First-principles data

formula & space group & case & theory & remark & result & experiment \\
\hline
Mn2CoNi & Pmmm & - & MEAM (force field) & - & isotropic shear modulus μ (Hill approximation) 61.75 GPa; VRH Young's modulus 165.5 GPa; VRH Poisson's ratio 0.340; longitudinal sound velocity v_l (polycrystalline) 5.584 km s⁻¹; polycrystalline transverse sound velocity 2.748 km s⁻¹; Debye temperature Θ_D from the average sound velocity 406.4 K & - \\
BP & P63/mmc & - & rev-vdW-DF2 & - & isotropic shear modulus μ (Hill approximation) 48.31 GPa; VRH Young's modulus 118.6 GPa; stiffness matrix element C11 405.0 GPa; stiffness matrix element C12 113.2 GPa; stiffness matrix element C13 -0.69 GPa; stiffness matrix element C33 29.86 GPa & BP (F-43m): shear modulus 136 GPa, Young's modulus 362 GPa (polycrystal, nanoindentation) \\
half-Heusler TiCoAs & - & - & PET-OMat-S (machine-learned potential) & - & isotropic shear modulus μ (Hill approximation) 80.55 GPa; VRH Young's modulus 206.1 GPa; stiffness matrix element C11 254.8 GPa; stiffness matrix element C12 105.9 GPa; stiffness matrix element C44 84.88 GPa & - \\
Cs2CdPbI6 & Fm-3m & - & PET-MAD-S 1.6 (machine-learned potential) & - & isotropic shear modulus μ (Hill approximation) 7.59 GPa; VRH Young's modulus 19.97 GPa; stiffness matrix element C11 32.71 GPa; stiffness matrix element C12 10.71 GPa; stiffness matrix element C44 5.90 GPa; VRH Poisson's ratio 0.316 & - \\
spinel Sn3N4 & Fd-3m & - & SevenNet-l3i5+D3(BJ) (machine-learned potential) & - & isotropic shear modulus μ (Hill approximation) 78.47 GPa; VRH Young's modulus 203.2 GPa; stiffness matrix element C11 239.6 GPa; stiffness matrix element C12 127.8 GPa; stiffness matrix element C44 98.48 GPa & shear modulus 64 GPa (γ, spinel, nanoindentation) \\
Ca2TiSnO6 & P4/mmm & - & DFT-LDA & - & isotropic shear modulus μ (Hill approximation) 99.90 GPa; VRH Young's modulus 254.9 GPa; stiffness matrix element C11 320.1 GPa; stiffness matrix element C12 153.2 GPa; stiffness matrix element C13 99.27 GPa & - \\
V2C & Fd-3m & - & GFN1-xTB (tight binding) & - & isotropic shear modulus μ (Hill approximation) 42.78 GPa; VRH Young's modulus 115.3 GPa; stiffness matrix element C11 175.9 GPa; stiffness matrix element C12 101.4 GPa; stiffness matrix element C44 46.91 GPa & - \\
6H-ZnSe & P63mc & started as P63mc & Stillinger-Weber (force field) & - & isotropic shear modulus μ (Hill approximation) 27.04 GPa; VRH Young's modulus 70.91 GPa; stiffness matrix element C11 100.3 GPa; stiffness matrix element C12 45.44 GPa; stiffness matrix element C13 42.39 GPa; stiffness matrix element C33 103.2 GPa & ZnSe (F-43m): shear modulus 29.1 GPa, Young's modulus 67.2 GPa (polycrystal, 298 K, chemical vapour deposited) \\
AlGa2P3 & P3m1 & - & r2SCAN meta-GGA & - & isotropic shear modulus μ (Hill approximation) 55.71 GPa; VRH Young's modulus 138.3 GPa; stiffness matrix element C11 173.4 GPa; stiffness matrix element C12 52.86 GPa; stiffness matrix element C13 41.46 GPa & - \\
W2PtAl5 & P4/mmm & - & MACE-MPA-0 (machine-learned potential) & - & isotropic shear modulus μ (Hill approximation) 37.04 GPa; VRH Young's modulus 104.2 GPa; stiffness matrix element C11 219.4 GPa; stiffness matrix element C12 218.7 GPa; stiffness matrix element C13 125.3 GPa; stiffness matrix element C33 292.1 GPa & - \\
CoAgCu & Imm2 & - & EAM (force field) & - & isotropic shear modulus μ (Hill approximation) 31.49 GPa; VRH Young's modulus 87.61 GPa; VRH Poisson's ratio 0.391; longitudinal sound velocity v_l (polycrystalline) 4.347 km s⁻¹; polycrystalline transverse sound velocity 1.838 km s⁻¹; Debye temperature Θ_D from the average sound velocity 258.7 K & - \\
Fe3Ni3Cd2C2 & P4mm & - & PET-OMat-S (machine-learned potential) & - & isotropic shear modulus μ (Hill approximation) 68.02 GPa; VRH Young's modulus 180.0 GPa; stiffness matrix element C11 287.0 GPa; stiffness matrix element C12 117.9 GPa; stiffness matrix element C13 107.5 GPa; stiffness matrix element C33 285.4 GPa & - \\
ordered In0.25Ga0.25Al0.5Sb & Pm & - & PET-OMat-S (machine-learned potential) & - & isotropic shear modulus μ (Hill approximation) 23.91 GPa; VRH Young's modulus 60.63 GPa & - \\
face-centered cubic Ir & - & - & GFN1-xTB (tight binding) & - & isotropic shear modulus μ (Hill approximation) 108.5 GPa; VRH Young's modulus 277.7 GPa; stiffness matrix element C11 348.3 GPa; stiffness matrix element C12 141.7 GPa; stiffness matrix element C44 112.0 GPa; VRH Poisson's ratio 0.280 & shear modulus 214 GPa, Young's modulus 517 GPa (fcc, 293 K, static), C11 590 GPa (fcc), C12 242 GPa (single crystal, 300 K), C44 256 GPa (single crystal, 300 K), Poisson's ratio 0.26 (fcc, 298 K, annealed) \\
fluorite-type HgF2 & - & - & r2SCAN meta-GGA & - & isotropic shear modulus μ (Hill approximation) 19.75 GPa; VRH Young's modulus 55.74 GPa; stiffness matrix element C11 156.4 GPa; stiffness matrix element C12 79.00 GPa; stiffness matrix element C44 12.14 GPa & - \\
Lu4P2O3 & P-6m2 & - & SevenNet-0+D3(BJ) (machine-learned potential) & - & isotropic shear modulus μ (Hill approximation) 27.61 GPa; VRH Young's modulus 76.31 GPa; stiffness matrix element C11 156.7 GPa; stiffness matrix element C12 66.97 GPa; stiffness matrix element C13 79.80 GPa; stiffness matrix element C33 219.2 GPa & - \\
PdCo2Si3 & P4mm & - & SevenNet-l3i5 (machine-learned potential) & doubtful: it relaxed to a cell whose proportions differ from the given one's by over 8% & isotropic shear modulus μ (Hill approximation) 56.47 GPa; VRH Young's modulus 153.6 GPa; stiffness matrix element C11 202.9 GPa; stiffness matrix element C12 171.6 GPa; stiffness matrix element C13 154.8 GPa; stiffness matrix element C33 289.9 GPa & - \\
Lu2Sn2O7 & C2/m & - & SevenNet-l3i5 (machine-learned potential) & - & isotropic shear modulus μ (Hill approximation) 36.19 GPa; VRH Young's modulus 98.08 GPa; VRH Poisson's ratio 0.355; longitudinal sound velocity v_l (polycrystalline) 4.908 km s⁻¹; polycrystalline transverse sound velocity 2.326 km s⁻¹; Debye temperature Θ_D from the average sound velocity 310.6 K & - \\
AuCuSn2 & P-3m1 & - & PET-OMAD-S (machine-learned potential) & - & isotropic shear modulus μ (Hill approximation) 28.28 GPa; VRH Young's modulus 76.39 GPa; stiffness matrix element C11 111.4 GPa; stiffness matrix element C12 72.66 GPa; stiffness matrix element C13 62.59 GPa; stiffness matrix element C33 151.9 GPa & - \\
B1 ZnO & - & - & DFT-LDA & - & isotropic shear modulus μ (Hill approximation) 75.39 GPa; VRH Young's modulus 201.7 GPa; energy relative to wurtzite 108.3 meV atom⁻¹ & ZnO (P63mc): Young's modulus 123.5 GPa (polycrystal, 298 K); ZnO (wurtzite, P63mc): shear modulus 45.55 GPa (single crystal, 293 K, Hill average from single-crystal constants, ultrasonic pulse) \\
ordered Hf0.75Zr0.25N & Cmmm & - & MACE-MPA-0 (machine-learned potential) & - & isotropic shear modulus μ (Hill approximation) 129.2 GPa; VRH Young's modulus 334.8 GPa; VRH Poisson's ratio 0.295; longitudinal sound velocity v_l (polycrystalline) 6.083 km s⁻¹; polycrystalline transverse sound velocity 3.280 km s⁻¹; Debye temperature Θ_D from the average sound velocity 478.9 K & - \\
CoNiCu & P3m1 & - & PET-OMat-S (machine-learned potential) & - & isotropic shear modulus μ (Hill approximation) 75.41 GPa; VRH Young's modulus 198.1 GPa; stiffness matrix element C11 311.4 GPa; stiffness matrix element C12 129.2 GPa; stiffness matrix element C13 98.88 GPa; stiffness matrix element C33 319.2 GPa & - \\
LuTaO4 & Cmmm & - & MACE-MPA-0 (machine-learned potential) & - & isotropic shear modulus μ (Hill approximation) 84.25 GPa; VRH Young's modulus 218.9 GPa; VRH Poisson's ratio 0.299; longitudinal sound velocity v_l (polycrystalline) 5.724 km s⁻¹; polycrystalline transverse sound velocity 3.064 km s⁻¹; Debye temperature Θ_D from the average sound velocity 433.9 K & - \\
HfTiVN3 & P-3m1 & - & PET-OMAD-S (machine-learned potential) & - & isotropic shear modulus μ (Hill approximation) 143.4 GPa; VRH Young's modulus 366.1 GPa; stiffness matrix element C11 456.5 GPa; stiffness matrix element C12 166.0 GPa; stiffness matrix element C13 199.4 GPa; stiffness matrix element C33 410.8 GPa & - \\
ordered Ba0.5Sr0.5RuO3 & Amm2 & - & MACE-MPA-0 (machine-learned potential) & - & isotropic shear modulus μ (Hill approximation) 63.91 GPa; VRH Young's modulus 167.1 GPa; VRH Poisson's ratio 0.307; longitudinal sound velocity v_l (polycrystalline) 5.903 km s⁻¹; polycrystalline transverse sound velocity 3.115 km s⁻¹; Debye temperature Θ_D from the average sound velocity 438.9 K & - \\
CuCdZnO3 & Imm2 & - & MACE-MPA-0 (machine-learned potential) & doubtful: it relaxed to a cell whose proportions differ from the given one's by over 8% & isotropic shear modulus μ (Hill approximation) 21.14 GPa; VRH Young's modulus 58.84 GPa; VRH Poisson's ratio 0.391; longitudinal sound velocity v_l (polycrystalline) 4.453 km s⁻¹; polycrystalline transverse sound velocity 1.881 km s⁻¹; Debye temperature Θ_D from the average sound velocity 266.6 K & - \\
Au & Fm-3m & - & EAM (force field) & - & isotropic shear modulus μ (Hill approximation) 30.74 GPa; VRH Young's modulus 87.28 GPa; stiffness matrix element C11 202.9 GPa; stiffness matrix element C12 169.7 GPa; stiffness matrix element C44 46.39 GPa; VRH Poisson's ratio 0.419 & shear modulus 28 GPa (fcc, polycrystal), Young's modulus 78.5 GPa (300 K), C11 192.44 GPa (single crystal, 296.5 K), C12 159 GPa (fcc), C44 42 GPa (cubic, single crystal, 296.5 K), Poisson's ratio 0.44 (fcc) \\
HfO2 & P42/nmc & - & PET-MAD-S 1.6+D3(BJ) (machine-learned potential) & - & isotropic shear modulus μ (Hill approximation) 70.09 GPa; VRH Young's modulus 188.6 GPa; stiffness matrix element C11 405.0 GPa; stiffness matrix element C12 238.2 GPa; stiffness matrix element C13 66.79 GPa; stiffness matrix element C33 331.9 GPa & HfO2 (P21/c): shear modulus 109.2 GPa (powder, sonic resonance at room temperature); HfO2 (phase not stated): Young's modulus 220 GPa \\
galena (PbS) & Fm-3m & started as rocksalt & r²SCAN+rVV10 & - & isotropic shear modulus μ (Hill approximation) 33.11 GPa; VRH Young's modulus 84.06 GPa; stiffness matrix element C11 148.8 GPa; stiffness matrix element C12 16.74 GPa; stiffness matrix element C44 20.05 GPa; VRH Poisson's ratio 0.269 & shear modulus 33 GPa (cubic, polycrystal, 293 K, isotropic average from single-crystal data), Young's modulus 70.2 GPa (300 K, ultrasonic pulse-echo), C11 127 GPa (rock salt, 300 K), C12 29.8 GPa (cubic), C44 24.8 GPa (300 K), Poisson's ratio 0.28 (300 K, ultrasonic pulse-echo) \\
PbB2SiO6 & R-3 & - & MACE-MPA-0 (machine-learned potential) & - & isotropic shear modulus μ (Hill approximation) 65.72 GPa; VRH Young's modulus 171.0 GPa; stiffness matrix element C11 331.8 GPa; stiffness matrix element C12 83.66 GPa; stiffness matrix element C13 99.53 GPa; stiffness matrix element C33 147.6 GPa & - \\
Ga3P2As & P3m1 & - & GFN1-xTB (tight binding) & - & isotropic shear modulus μ (Hill approximation) 35.35 GPa; VRH Young's modulus 89.77 GPa; stiffness matrix element C11 117.8 GPa; stiffness matrix element C12 42.70 GPa; stiffness matrix element C13 34.86 GPa; stiffness matrix element C33 124.4 GPa & - \\
TaAl12 & Im-3 & - & SevenNet-0 (machine-learned potential) & - & isotropic shear modulus μ (Hill approximation) 24.63 GPa; VRH Young's modulus 67.44 GPa; stiffness matrix element C11 115.5 GPa; stiffness matrix element C12 70.94 GPa; stiffness matrix element C44 26.36 GPa; VRH Poisson's ratio 0.369 & - \\